Computed values

MACE-MPA-0 (machine-learned potential) run on manganese monoselenide (MnSe) (P63/mmc), +0.5% biaxial strain in the (10-10) plane (remark: without LO-TO splitting) finished: highest zone-center phonon frequency = 173 cm⁻¹
PBEsol run on cubic lead hafnium oxide (Pm-3m) (remark: doubtful; without LO-TO splitting) finished: highest zone-center phonon frequency = 568 cm⁻¹
MACE-MPA-0 (machine-learned potential) run on Au2In3Pd2Sn (Amm2) (remark: without LO-TO splitting) finished: highest zone-center phonon frequency = 141 cm⁻¹
rev-vdW-DF2 run on h-boron nitride (P63/mmc), -1% biaxial strain in the (0001) plane (remark: without LO-TO splitting) finished: highest zone-center phonon frequency = 1402 cm⁻¹ [experiment: unstrained BN (hexagonal, AA' stacking, P63/mmc): highest zone-centre phonon 1367 cm⁻¹ (infrared spectroscopy)]